CoRhAs (Pnma): theory against experiment

Volume. Calculations give 13.16 Å³/atom with PBE, 12.93 Å³/atom with r2SCAN, 13.18 Å³/atom with MACE-MPA-0 (machine-learned potential), 12.83 Å³/atom with PBEsol and 13.23 Å³/atom with SevenNet-0 (machine-learned potential). Experiment gives 12.99 Å³/atom (diffraction).